First-principles data

- 2H-SnS2 [P-3m1], sheet, 5 layers: r2SCAN+rVV10 electron affinity (EA) 5.19 eV [measured: SnS2 (P-3m1): electron affinity 4.24 eV]
- SnGe$_{2}$SeTe$_{2}$ [#8]: HSE03 theoretical min. direct gap 0.361 eV
- Be$_{4}$ZnCd$_{3}$S$_{2}$Te$_{6}$ [#42]: hybrid DFT (HSE06) mean Zn–neighbor distance (4 nearest neighbors) 2.509 angstrom
- ZrWMoS$_{6}$, freestanding sheet: DFT (r2SCAN) valence band maximum below the vacuum level 6.32 eV
- Mg$_{3}$IrCu$_{2}$ [#164]: hybrid DFT (HSE06) mean density of states in a window of roughly ±0.4 eV centred on E$_{F}$ 0.256 states/eV per atom
- SrCuP [#187]: DFT (r2SCAN) mean density of states in a window of roughly ±0.2 eV centred on E$_{F}$ 0.192 states/eV per atom, mean Fermi velocity ⟨v$_{F}$⟩ 3.269 10⁵ m/s
- Hf$_{2}$VC$_{3}$ [#164], B substitutional on C (next to 3 Hf and 3 V), 1/12 substitution: DFT (r2SCAN) mean density of states in a window of roughly ±0.4 eV centred on E$_{F}$ 0.312 states/eV per atom
- Cd2ZnTe3 [C2], (100) surface, 20.2 Å film: hybrid DFT (HSE06) valence band maximum below the vacuum level 5.74 eV
- ZnSnAsSb [#9], In substitutional on Sn, 1/8 substitution: SCAN+rVV10 theoretical HOMO-LUMO gap 0.000 eV
- Ti$_{2}$V$_{2}$C$_{3}$N [#166]: SevenNet-l3i5 (machine-learned potential) elastic tensor component C$_{44}$ 190.8 GPa, ν$_{H}$ 0.268, polycrystalline P-wave velocity 9.573 km s⁻¹, aggregate shear-wave velocity V$_{S}$ 5.388 km s⁻¹, elastic-constant Debye temperature T$_{D}$ 846.0 K [measured: Ti2V2C3N (alloy, Fm-3m): Poisson's ratio 0.2 (sound velocity)]
- rubidium lithium yttrium chloride (RbLi₂YCl₆) [#148], (112̄0) surface, film thickness 6.5 Å: HISS (remark: doubtful: it includes the strain energy of another functional's geometry) specific surface energy 0.21 J/m²
- WMoAl$_{10}$ [#149], Sn substitutional on Al (site 1 of 5), 1/30 substitution: hybrid DFT (HSE06) mean density of states in a window of roughly ±0.4 eV centred on E$_{F}$ 0.157 states/eV per atom
- RuNi$_{3}$Si$_{2}$ [#26]: DFT (PBEsol) theoretical band gap E$_{g}$ 0.00 eV
- (11-20) Sc$_{4}$GaC$_{2}$Sb surface [#187], 5.0 Å thin film: vdW-DF3-opt2 electron work function 3.79 eV
- (110) ScNiSn surface [#216], 10.8 Å thin film: mBEEF electron work function 3.97 eV
- chalcopyrite silver indium sulfide [#122], Zr substitutional on Ag, 1/10 substitution: r2SCAN+D3(BJ)-ATM (remark: doubtful: it includes the strain energy of another functional's geometry) substitution energy -0.01 eV
- Mn$_{2}$FeSi [#139], Al substitutional on Si, 1/8 substitution: DFT (r2SCAN) (remark: doubtful) mean density of states in a window of roughly ±0.4 eV centred on E$_{F}$ 0.627 states/eV per atom, spin polarization ratio near the Fermi energy 78.01 %, net μ$_{spin}$ per cell 15.43 μ_B, largest single-site spin moment (m$_{max}$) 3.028 μ_B
- (100) YZnNiGe$_{2}$ surface [#119], 8.0 Å thin film: DFT (LDA) mean density of states in a window of roughly ±0.2 eV centred on E$_{F}$ 0.538 states/eV per atom
- ZrTeS$_{4}$ [#10], freestanding sheet, N = 2 layers: EV93 theoretical min. direct gap 1.330 eV
- TiTe$_{4}$, (110)-cut slab, film thickness ~14 Å: DFT (PBEsol) electron work function 4.34 eV
- o-silicon diphosphide [#62], freestanding sheet, N = 2 layers: MACE-MPA-0+D3(BJ) (machine-learned potential) energy of cleavage 0.58 J/m²
- silver ditungstate [#2]: DFT (PBEsol) theoretical largest spacing between adjacent energy levels near the Fermi level 1.250 eV, theoretical HOMO-LUMO gap 1.250 eV
- Ir2Ni3Pt9Ag2 [I4/mmm]: DFT (PBEsol) density 18.40 g/cm3, mean NN distance 2.668 angstrom, lattice parameter a 5.442 angstrom, length of lattice vector c 15.43 angstrom, mean Ni–neighbor distance (12 nearest neighbors) 2.708 angstrom, mean Pt–neighbor distance (12 nearest neighbors) 2.729 angstrom
- Be$_{2}$H$_{3}$BO$_{5}$ [#1], freestanding sheet, number of layers: 1: optPBE-vdW (remark: doubtful) electron affinity (EA) 1.69 eV